1. c-In2O3: HSE06 calculated bandgap energy 2.67 eV [experimental value: band gap 2.9 eV (bixbyite)]
2. RbCuZrS3 (Cmcm): LAK calculated bandgap energy 0.99 eV [experimental value: band gap 1.44 eV (diffuse reflectance)]
3. sellaite (MgF2): LDA calculated bandgap energy 7.09 eV [experimental value: band gap 12.4 eV (reflectance)]
4. Rb2CuVS4 (Fddd): HSE06+D3 calculated bandgap energy 2.37 eV
5. wurtzite ZnO: HSE06 calculated bandgap energy 2.49 eV [experimental value: band gap 3.2 eV (wurtzite)]
6. BiTeI (P3m1): PBE calculated bandgap energy 1.31 eV [experimental value: band gap 0.38 eV]
7. CaSnSiO5 (C2/c): B3LYP calculated bandgap energy 5.39 eV
8. Cs2AgBiBr6 double perovskite, on the r2SCAN+rVV10 structure: HISS calculated bandgap energy 2.43 eV [experimental value: band gap 1.95 eV (double perovskite, single crystal, indirect)]
9. CsInCl3 (I4/m), on the r2SCAN+rVV10 structure: G₀W₀@r2SCAN calculated bandgap energy 3.57 eV [experimental value: optical gap 3.0 eV (charge-ordered distorted double perovskite, 300 K, optical absorbance)]
10. CsSmCdSe3 (Cmcm), on the r2SCAN+rVV10 structure: G₀W₀@HSE06 (remark: 4f levels left out) calculated bandgap energy 3.81 eV [experimental value: band gap 2.47 eV (single crystal, (010) face)]
11. Bi2ZnB2O7 (Pba2): RPBE calculated bandgap energy 2.68 eV [experimental value: Bi2ZnB2O7 (phase not stated): band gap 3.03 eV]
12. Cs2AgVS4 (Fddd), on the r2SCAN+rVV10 structure: r2SCAN with its own U and V calculated bandgap energy 2.02 eV
13. K2Hg3Sn2S8 (Aea2), on the r2SCAN+rVV10 structure: HISS calculated bandgap energy 2.55 eV [experimental value: band gap 2.39 eV (α, orthorhombic)]
14. Tl3TaS4 (I-43m), on the r2SCAN+rVV10 structure: LC-ωPBE calculated bandgap energy 7.68 eV [experimental value: band gap 2.7 eV (optical absorption edge)]
15. LuN (Fm-3m), on the r2SCAN structure: HSE06 calculated bandgap energy 0.85 eV [experimental value: band gap 1.55 eV (rock-salt)]
16. CsTbCdSe3 (Cmcm), on the r2SCAN+rVV10 structure: G₀W₀@r2SCAN (remark: 4f levels left out) calculated bandgap energy 3.70 eV [experimental value: band gap 2.67 eV (single crystal, (010) face)]
17. Cs2ZnGe3Se8 (P212121), on the r2SCAN+rVV10 structure: B3LYP (remark: it relaxed far from the starting structure) calculated bandgap energy 2.64 eV [experimental value: band gap 2.31 eV (orthorhombic)]
18. claudetite I (As2O3): r2SCAN+D3 calculated bandgap energy 4.26 eV [experimental value: band gap 4.0 eV (monoclinic)]
19. lorándite TlAsS2, on the r2SCAN+rVV10 structure: an optimally tuned hybrid with spin-orbit coupling calculated bandgap energy 2.27 eV [experimental value: band gap 2.25 eV (lorandite, single crystal, polarized optical spectroscopy)]
20. rhombohedral perovskite CsGeCl3, on the r2SCAN+rVV10 structure: G₀W₀@PBE calculated bandgap energy 3.17 eV
21. Cs2HgSn3Se8 (P212121): PBE calculated bandgap energy 1.21 eV [experimental value: band gap 1.96 eV (orthorhombic)]
22. InSb2S4Cl (C2/m): B3LYP calculated bandgap energy 2.62 eV [experimental value: band gap 1.8 eV (UV-vis diffuse reflectance)]
23. Ca(OH)2 (P-3m1): rev-vdW-DF2 calculated bandgap energy 4.22 eV
24. KY(TeO3)2 (Pnma), on the r2SCAN structure: DD-r2SCANH with spin-orbit coupling calculated bandgap energy 5.54 eV
25. Tl2Hg3S4 (C2/c): B3LYP (remark: it relaxed far from the starting structure) calculated bandgap energy 2.94 eV [experimental value: optical gap 2.05 eV (at an unstated temperature)]
26. Na6Si3OS8 (P21/c), on the r2SCAN structure: r2SCAN0 calculated bandgap energy 5.63 eV [experimental value: Na6Si3OS8 (monoclinic): band gap 3.57 eV]
27. hexagonal GaS: B3LYP (remark: it relaxed far from the starting structure) calculated bandgap energy 3.25 eV [experimental value: band gap 2.52 eV (layered hexagonal, photoconductivity spectroscopy)]
28. YbAs (Fm-3m): HSE06, corrected for spin-orbit coupling calculated bandgap energy 0.00 eV [experimental value: band gap 0 eV (a metal, no gap)]
29. AlBr3 (P21/c): PBE (remark: it relaxed far from the starting structure) calculated bandgap energy 4.28 eV
30. RbSn2Br5 (I4/mcm), on the r2SCAN+rVV10 structure: HSE06 with spin-orbit coupling calculated bandgap energy 2.95 eV [experimental value: optical gap 3.2 eV (powder, optical spectroscopy)]
31. SrMg3SiN4 (I41/a), on the r2SCAN structure: r2SCANh calculated bandgap energy 3.82 eV [experimental value: band gap 3.9 eV (approximate)]
32. KAg2PS4 (I-42m): r2SCAN0 calculated bandgap energy 3.30 eV [experimental value: optical gap 2.92 eV (at an unstated temperature, from a Tauc plot)]